Calculated properties

| Compound | Space group | Case | Functional | Cell volume per atom [Å3/atom] | measured |
|---|---|---|---|---|---|
| ordered GaP0.4As0.6 | No. 160 | biaxially strained by -1.5% in the (0001) plane | PBEsol | 21.1 | - |
| palladium monogermanide (PdGe) | No. 198 | - | PBEsol | 15.4 | PdGe (Pnma): volume 15.75 Å³/atom (diffraction) |
| Ge7Si | Amm2 | - | GFN1-xTB (tight binding) | 24.0 | - |
| CaCoO3 | No. 221 | - | PBEsol | 10.2 | - |